intermetallic CoNi2Cu (P4mm, No. 99) by LDA -> net magnetic moment 0.64 μB/atom
WMoO4 (P-6m2), +1% uniaxial strain along [1-100] by PET-MAD-S 1.6+D3(BJ) (machine-learned potential) -> volume 11.7 Å³/atom
InGaPSb (R3m, No. 160), +3% uniaxial strain parallel to [11-20] by SevenNet-l3i5 (machine-learned potential) -> energy relative to the unstrained cell 3.481 meV/atom, uniaxial stress, positive in tension 1.318 GPa
rocksalt LiCl, biaxial ε_∥ = +1%, (001) plane by GW (G0W0 from PBE) -> theoretical band gap 9.03 eV; vs observed: unstrained LiCl (rock salt, Fm-3m): band gap 9.4 eV (mostly low-temperature values)
IrRu3Si4 (iridium ruthenium silicide) (Pm, No. 6) by LDA -> density of states within about 0.2 eV of the Fermi level 0.509 states/eV per atom
ordered Cd0.75Hg0.25S (P3m1, No. 156), constrained to the Cd3HgSe4 lattice by r2SCAN -> lowest optical phonon at the zone centre (negative if imaginary) 27.00 cm⁻¹
Co5Ru3Si2Ge2 (Pmm2, No. 25) by PET-OMat-S (machine-learned potential) -> formation energy -0.14 eV/atom
ordered Hf0.75Zr0.25O2 (Pmm2, No. 25), +1% uniaxial strain parallel to [010] by PBE -> longest distance from O to its first shell of neighbours 2.087 Å, mean transverse strain -0.338 %
ordered In0.25Ga0.75Sb (Amm2, No. 38) by PBE -> volume 31.6 Å³/atom
ordered Si2.5Ge0.5Sb4 (Pm, No. 6) by PBE -> mean distance from the Sb site to its 3 nearest neighbours 2.682 Å
ScPb2TaO6 (Pmm2) by PBEsol (remark: doubtful) -> hole mass (harmonic mean over directions) 0.527 m_e
intermetallic Co2FeAl (Cmmm, No. 65) by MACE-MPA-0 (machine-learned potential) -> volume 11.7 Å³/atom
Gd2O3 (gadolinium oxide) (P-3m1, No. 164), constrained to the La2O3 lattice by WC -> largest spin moment on one atom 6.906 μB
PbGeO4 (Cmmm, No. 65) by SevenNet-0+D3(BJ) (machine-learned potential) (remark: doubtful: the cell is unstable against strain in DFT) -> bulk modulus 164 GPa
K3NaCr2O8 (P-3m1), -2% uniaxial strain along [0001] by PBE (remark: without LO-TO splitting) -> highest zone-center phonon frequency 966 cm-1; vs observed: unstrained K3NaCr2O8 (P-3m1): highest zone-centre phonon 943.5 cm⁻¹ (powder, 297 K, infrared absorption)
Ga2AlP3 (P3m1), +3.6% shear strain between [11-20] and [1-100] by GFN1-xTB (tight binding) -> energy relative to the unstrained cell 3.693 meV/atom, shear stress 1.502 GPa
WMoO6, sheet, +4.5% biaxial strain in its plane by PBE (remark: doubtful) -> ionization energy 9.02 eV
Na2CO3 (C2/m, No. 12), biaxial ε_∥ = -0.75%, (001) plane by PBE -> lattice constant a 8.891 Å, lattice constant b 5.300 Å, lattice constant c 6.189 Å, density 2.469 g/cm³, mean distance to the nearest neighbour 1.687 Å, shortest distance from O to its first shell of neighbours 1.300 Å; vs observed: Na2CO3 (C2/m): a = 8.92, b = 5.245, c = 6.05 Å (single crystal, 295 K, single-crystal X-ray diffraction, on the paper's own axes); unstrained Na2CO3 (monoclinic, C2/m): density 2.533 g/cm³ (293 K)
intermetallic BaAu4Bi2 (R-3m, No. 166), biaxial ε_∥ = +1%, (0001) plane by PET-MAD-S 1.6 (machine-learned potential) -> volume 26.8 Å³/atom
Mo2Se3Te (P3m1), -3% biaxial strain in the (0001) plane by PBE+D3(BJ) -> strain normal to the (0001) plane 1.321 %
Hf2AuAl3 (R-3m) by LDA -> volume 16.6 Å³/atom
Nb5C2N3 (R-3m, No. 166) by PET-OMat-S (machine-learned potential) -> shear modulus (Hill average) 123.7 GPa, Young's modulus (Hill average) 323.2 GPa, elastic constant C11 428.7 GPa, elastic constant C12 181.2 GPa, elastic constant C13 221.0 GPa, elastic constant C33 401.5 GPa
cubic SrTiO3 (Pm-3m, No. 221), under biaxial strain of -4.5% in the (111) plane, other dimensions fixed by r2SCAN -> mean electron effective mass 0.54 m_e; vs observed: SrTiO3 (Pm-3m): electron mass 1.5 mₑ (a cyclotron mass, at a low temperature, by quantum oscillations, on electron-doped single crystals)
ordered Ga0.5Al0.5As (Pmc2_1, No. 26) by rSCAN (remark: doubtful: the cell isn't fully relaxed) -> volume 22.8 Å³/atom
ordered In0.5Ga0.5Te (I222, No. 23) by PBEsol -> volume 28.2 Å³/atom
intermetallic TaNbMn2Ru4 (R-3m, No. 166), biaxial ε_∥ = -3%, (0001) plane by MACE-MPA-0 (machine-learned potential) -> energy relative to the unstrained cell 39.48 meV/atom, mean in-plane stress, positive in tension -14.70 GPa
CuPt-ordered InAs0.5Sb0.5 (R3m, No. 160) by PBEsol+D3(BJ) (remark: doubtful: it includes the strain energy of another functional's geometry) -> energy relative to the P4mm structure -56.54 meV/atom
PtPdSe2S2 (P21/c) by LDA -> hole mass (harmonic mean over directions) 0.644 m_e
TaWN2 (tantalum tungsten nitride) (P-6, No. 174) by LDA (remark: doubtful: it includes the strain energy of another functional's geometry) -> formation energy -0.92 eV/atom
ordered Ni3Ge0.5Si0.5 (P4/mmm, No. 123), biaxial ε_∥ = -2%, (001) plane by optB88-vdW -> theoretical band gap 0.00 eV
ScAlO3 (scandium aluminum oxide) (R3c, No. 161) by PBEsol -> bulk modulus 190 GPa; vs observed: ScAlO3 (orthorhombic perovskite, Pnma): bulk modulus 232 GPa (298 K)
antifluorite Ir2P by WC -> density of states within about 0.2 eV of the Fermi level 0.299 states/eV per atom, mean Fermi velocity 9.903 10⁵ m/s